Computed values

Within GGA-PBEsol, Rb2Zn2PAs (P-6m2) is found to have a bulk modulus K of 37 GPa.
Ir3Cd (Imm2) was studied in r2SCAN meta-GGA, where its density of electronic states g(E) within roughly 0.4 eV on either side of the Fermi level equals 0.678 states/eV per atom and its maximum phonon frequency at Γ (simulation cell) equals 228.4 cm⁻¹.
Within r2SCAN meta-GGA, Al5C3N (P6_3mc) (-1% biaxial strain in the (0001) plane) (remark: without LO-TO splitting) is found to have a highest optical phonon frequency at Γ of 894 cm⁻¹. In experiments on unstrained Al5C3N (P63mc), the highest zone-centre phonon is 855 cm⁻¹ (powder, Raman backscattering).
Within PET-OMAD-S (machine-learned potential), Pb2Ge3C (Cm) (on the lattice of Sn2Ge3C) (remark: without LO-TO splitting) is found to have a highest optical phonon frequency at Γ of 645 cm⁻¹.
CuAuTiMg (F-43m) was studied in PET-MAD-S 1.6 (machine-learned potential), where its average volume per atom equals 15.9 Å3/atom.
Within PET-OMAD-S (machine-learned potential), InPt2Ta2 (I4/mmm) is found to have a bulk modulus K of 161 GPa.
Within GGA-PBEsol, Y2Pt3Zn (R-3m) is found to have a formation enthalpy of -1.03 eV atom⁻¹.
Within r2SCAN meta-GGA, Ti3CN2 (Cm) is found to have a calculated E_g of 0.00 eV.
Within GFN1-xTB (tight binding), PbGe9 (I-4m2) is found to have a wavenumber of the lowest-lying optical phonon at the Brillouin zone centre (negative if imaginary) of 26.81 cm⁻¹.
Within HSE06+D3, AsSeCl (P3m1) (+1.5% biaxial strain in the (0001) plane) is found to have an average volume per atom of 24.8 Å3/atom.
Within GGA-PBEsol, Li9NSe3 (Pm-3m) (on the lattice of Li9NS3) is found to have a wavenumber of the lowest-lying optical phonon at the Brillouin zone centre (negative if imaginary) of 140.4 cm⁻¹.
MoYN3 (Cmcm) was studied in r2SCAN meta-GGA, where its wavenumber of the lowest-lying optical phonon at the Brillouin zone centre (negative if imaginary) equals 94.31 cm⁻¹.
Sn2CuAu2Co (Immm) (+1.5% uniaxial strain along [100]) was studied in r2SCAN meta-GGA (remark: not the ground state; doubtful), where its wavenumber of the lowest-lying optical phonon at the Brillouin zone centre (negative if imaginary) equals 44.98 cm⁻¹.
Within GGA-PBEsol, anti-ReO3 Cu3N (+3% uniaxial strain along [111], other dimensions held) is found to have a strain energy of 4.337 meV/atom and a uniaxial stress (+ tensile, − compressive) of 4.453 GPa.
RbF2 (I4/mmm) was studied in SevenNet-l3i5 (machine-learned potential), where its wavenumber of the lowest-lying optical phonon at the Brillouin zone centre (negative if imaginary) equals 114.1 cm⁻¹.
NiPtGe (P4/nmm) was studied in GGA-PBEsol, where its room-temperature resistivity equals 11.7 μΩ cm.
Na2TaBiO6 (R3) (+0.8% biaxial strain in the (0001) plane) was studied in GGA-PBEsol, where its calculated E_g equals 1.22 eV.
Cd4BeSe5 (I-4) was studied in GGA-PBEsol, where its wavenumber of the lowest-lying optical phonon at the Brillouin zone centre (negative if imaginary) equals 51.17 cm⁻¹.
Within HSE06 hybrid DFT, CdGeAsP (I2_12_12_1) is found to have a mixing energy relative to CdGeP2 and CdGeAs2 in the I-42d structure of 6.373 meV/atom.
Within r2SCAN+rVV10, Pb2SrBr5Cl (Cm) is found to have a formation enthalpy of -1.73 eV atom⁻¹.
TlSbTeO6 (P312) was studied in GGA-PBEsol, where its C13 equals 24.54 GPa, its C33 equals 46.56 GPa, its C44 equals 13.37 GPa, its polycrystalline Poisson's ratio ν (Hill average) equals 0.309, its longitudinal acoustic velocity (polycrystalline average) equals 3.862 km/s and its transverse acoustic velocity v_T in polycrystalline form equals 2.029 km/s.
Ag4Nb (I4/m) (-3% biaxial strain in the (001) plane, other dimensions held) was studied in r2SCAN meta-GGA, where its wavenumber of the lowest-lying optical phonon at the Brillouin zone centre (negative if imaginary) equals 127.9 cm⁻¹.
Within HSE06 hybrid DFT, MgCaSi (P4/nmm) is found to have a calculated E_g of 0.48 eV. Experimentally, MgCaSi (Pnma) has a band gap of 0.26 eV (photoemission).
Ni2PtMn (P4/mmm) was studied in DFT-LDA, where its formation enthalpy equals -0.12 eV atom⁻¹.